DFT results

## ZrMo$_2$Mn (#216)
DFT (r2SCAN) results
volume: 15.7 Å³ per atom

## rock-salt scandium monoselenide (#225), -3% (111) biaxial strain
hybrid DFT (HSE06) results
volume: 19.7 Å³ per atom
measured: unstrained ScSe (Fm-3m): volume 20.09 Å³/atom (diffraction)

## MnFeCoNi (#160), +4.5% (0001) biaxial strain
MEAM (force field) results
volume: 12.1 Å³ per atom

## 1T-moly disulfide
HSE06+D3(BJ) results
volume: 16.4 Å³ per atom
measured: MoS2 (R3m): volume 17.73 Å³/atom (diffraction)

## GaAl$_3$BAs$_5$ (#160), R3m-type order, 21% pairs of dissimilar atoms
DFT (r2SCAN) results
volume: 21.1 Å³ per atom

## Zn$_2$Ge$_2$As$_3$P (#5)
MACE-MPA-0 (machine-learned potential) results
volume: 22.6 Å³ per atom

## C4H10Br2CuN10 (P-1), at 2 GPa
r2SCAN+rVV10 results
volume: 9.7 Å³ per atom
measured: C4H10Br2CuN10 (P-1) at ambient pressure: volume 11.06 Å³/atom (295 K, diffraction)

## Nb$_2$CoAl$_4$ (#8)
DFT (r2SCAN) results
volume: 15.4 Å³ per atom

## TiNiSi$_2$ (#31)
SevenNet-0 (machine-learned potential) results
volume: 13.0 Å³ per atom

## Sn$_2$Pb$_3$S$_2$Se$_3$ (#160)
PET-OMat-S (machine-learned potential) results
volume: 28.0 Å³ per atom

## Co$_3$AuIn$_5$Sn$_3$ (#8)
DFT (r2SCAN) results
volume: 20.4 Å³ per atom

## Mo$_4$Pd$_3$Pt (#42)
MACE-MPA-0 (machine-learned potential) results
volume: 15.2 Å³ per atom

## CuGaTe2 (Pm), +1.6% biaxial strain in the (001) plane
r2SCAN+D3(BJ) results
volume: 26.3 Å³ per atom

## C$_6$HBr$_2$N$_3$O$_6$ (#5), under 3 GPa pressure
HSE06+D3(BJ) results
volume: 12.3 Å³ per atom
measured: C6HBr2N3O6 (C2) at ambient pressure: volume 14.61 Å³/atom (296 K, diffraction)

## Cu$_2$CoAl$_4$ (#123)
MS1 results
volume: 13.6 Å³ per atom

## ZrTa$_4$Mo (#38), +3% (010) biaxial strain
DFT (PBEsol) results
volume: 18.2 Å³ per atom

## 2H-zinc monoselenide, ε_[11$\bar{2}$0] = +3%, uniaxial
PET-MAD-S 1.6 (machine-learned potential) results
volume: 23.1 Å³ per atom
measured: unstrained ZnSe (P63mc): volume 22.39 Å³/atom (diffraction)

## LuIrFeB$_2$ (#119)
MACE-MPA-0 (machine-learned potential) results
volume: 12.4 Å³ per atom

## Sb$_2$As$_2$Te$_3$ (#6), under 6 GPa pressure
rev-vdW-DF2 results
volume: 26.2 Å³ per atom

## MgAuB$_4$ (#191)
MS2 results
volume: 9.8 Å³ per atom

## paraelectric lithium metatantalate
r2SCANh results
volume: 10.6 Å³ per atom
measured: LiTaO3 (R3c): volume 10.56 Å³/atom (diffraction)

## V$_3$B$_4$ (#71), ε_[001] = -1.5%, uniaxial
DFT (PBEsol) results
volume: 8.3 Å³ per atom
measured: unstrained V3B4 (Immm): volume 8.62 Å³/atom (295 K, diffraction)

## Au4AgSb (C2/m)
DFT (PBEsol) results
volume: 18.1 Å³ per atom

## YNaO2 (P63/mmc)
DFT (PBEsol) results
volume: 16.7 Å³ per atom
measured: YNaO2 (C2/c): volume 13.62 Å³/atom (diffraction)